Task: estimate the PBEsol result for K2Li2TiSe4 (C222) (keeping the K2Li2TiTe4 lattice).
Answer: calculated VBM–CBM gap 1.93 eV

Q: What does WC give for Ba3SSe2 (C2/c)?
A: The calculated VBM–CBM gap is 2.15 eV.

Q: What does HSE06 give for RuPtNi2Ge2 (P4mm) (remark: doubtful: it includes the strain energy of another functional's geometry)?
A: The E_f is -0.36 eV atom⁻¹.

Task: estimate the LDA result for TiNiIn (P6_3/mmc) (keeping the TiPtIn lattice).
Answer: total magnetic moment per atom 0.00 μB/atom

Task: estimate the PBEsol result for Ni2CuIn (P4/mmm).
Answer: near-Fermi-level density of states (DOS, window half-width ≈ 0.2 eV) 0.353 states/eV per atom, Fermi-surface average of v_F 4.413 10⁵ m/s, modulus of rigidity (Hill average) 70.92 GPa, modulus of elasticity (Hill average) 186.0 GPa, elastic stiffness constant C11 230.8 GPa and elastic stiffness constant C12 120.3 GPa

Task: estimate the rVV10 result for AsSeCl (P2_1/m) (remark: without LO-TO splitting).
Answer: highest phonon wavenumber at q = 0 (without LO–TO splitting) 251 1/cm

Q: What does r²SCAN+D3(BJ) give for hydrogen (H) (Pa-3) (at p = 2 GPa) (remark: without LO-TO splitting)?
A: The highest phonon wavenumber at q = 0 (without LO–TO splitting) is 4418 1/cm.
Experimentally, H2 (P63/mmc) at ambient pressure has a highest zone-centre phonon of 4150 cm⁻¹ (coherent Raman spectroscopy of the Q1(0) vibron).

Q: What does rVV10 give for Hf3S3SeTe2 (P31m)?
A: The compression modulus is 33 GPa.

Task: estimate the PET-MAD-S 1.6 (machine-learned potential) result for ordered InTe0.5S0.5 (R3m).
Answer: E_f -0.44 eV atom⁻¹

Q: What does HSE06 give for BaEu3Zn2 (P4mm)?
A: The calculated VBM–CBM gap is 0.00 eV.

Q: What does HSE06 give for lutetium tantalate (LuTaO4) (P2/c) (uniaxial strain ∥ [010]: +0.8%) (remark: without LO-TO splitting)?
A: The highest phonon wavenumber at q = 0 (without LO–TO splitting) is 831 1/cm.

Q: What does r²SCAN give for HfTi2N (Cmmm)?
A: The calculated VBM–CBM gap is 0.00 eV.

Task: estimate the HSE06 result for ordered In0.5Ga0.5P0.5As0.5 (R3m).
Answer: atomic volume 24.3 Å³/atom

Task: estimate the r²SCAN result for calcium indate (CaIn2O4) (Cmcm) (under biaxial strain of +0.5% in the (100) plane).
Answer: atomic volume 12.7 Å³/atom

Task: estimate the PBEsol result for WZnAl2 (I4/mmm).
Answer: lowest q = 0 optical phonon frequency ν_opt (minus sign if imaginary) 121.5 1/cm

Task: estimate the r²SCAN+D3(BJ) result for ZrSHCl (R3m) (+2.4% uniaxial strain along [1-100]) (remark: without LO-TO splitting).
Answer: highest phonon wavenumber at q = 0 (without LO–TO splitting) 1344 1/cm